Simulation summary

With PBEsol, we obtain for lutetium disilicate (Lu<sub>2</sub>Si<sub>2</sub>O<sub>7</sub>) (Fd-3m) (remark: without LO-TO splitting) a highest zone-center phonon frequency of 789 cm⁻¹. Calculations on KNaCdO<sub>2</sub> (C2/m) with HSE06 (remark: without LO-TO splitting) yield a highest zone-center phonon frequency of 474 cm⁻¹. With PBEsol, we obtain for Ga<sub>3</sub>AlP<sub>2</sub>N<sub>2</sub> (Amm2) (remark: without LO-TO splitting) a highest zone-center phonon frequency of 545 cm⁻¹. Calculations on In3NPAs (P3m1) with PBEsol (remark: without LO-TO splitting) yield a highest zone-center phonon frequency of 493 cm⁻¹. Calculations on CuBiW<sub>2</sub>O<sub>8</sub> (P1) (-0.5% (001) biaxial strain) with PBEsol (remark: without LO-TO splitting) yield a highest zone-center phonon frequency of 875 cm⁻¹. With r2SCAN, we obtain for Ba<sub>2</sub>Sr<sub>2</sub>AsSbBr<sub>2</sub> (P2/m) (remark: without LO-TO splitting) a highest zone-center phonon frequency of 145 cm⁻¹. Calculations on VWCN (Amm2) with PBEsol (remark: without LO-TO splitting) yield a highest zone-center phonon frequency of 822 cm⁻¹. In the lab, unstrained Si (4-layer polytype, P63/mmc) shows a highest zone-centre phonon of 516 cm⁻¹ (powder, Raman at room temperature). Calculations on lonsdaleite elemental silicon (-1.5% (0001) biaxial strain) with PBEsol (remark: without LO-TO splitting) yield a highest zone-center phonon frequency of 517 cm⁻¹. Calculations on InSnSb<sub>2</sub> (Cmmm) with HSE06 (remark: without LO-TO splitting) yield a highest zone-center phonon frequency of 130 cm⁻¹. Calculations on Rb<sub>2</sub>HfCl<sub>2</sub>I<sub>4</sub> (C2/m) ([100] axis strained uniaxially by +0.5%) with HSE06 (remark: without LO-TO splitting) yield a highest zone-center phonon frequency of 289 cm⁻¹. Calculations on Rb<sub>3</sub>YI<sub>6</sub> (R-3) with r2SCAN (remark: without LO-TO splitting) yield a highest zone-center phonon frequency of 155 cm⁻¹. With r2SCAN, we obtain for In2Se (P-3m1) (remark: without LO-TO splitting) a highest zone-center phonon frequency of 119 cm⁻¹. Calculations on Au<sub>2</sub>CuSn (R3m) with HISS (remark: without LO-TO splitting) yield a highest zone-center phonon frequency of 173 cm⁻¹. With PBEsol, we obtain for Ca<sub>2</sub>SeH<sub>2</sub> (I4/mmm) (remark: without LO-TO splitting) a highest zone-center phonon frequency of 1011 cm⁻¹. With rVV10, we obtain for NbCdI<sub>4</sub> (C2/m) (fixed VCdI<sub>4</sub> cell) (remark: doubtful: the cells may be in different spin or electronic states, so their differences needn't come from the stated change; without LO-TO splitting) a highest zone-center phonon frequency of 194 cm⁻¹. With HSE06, we obtain for ZnSc<sub>2</sub>In (Cmcm) (remark: without LO-TO splitting) a highest zone-center phonon frequency of 266 cm⁻¹.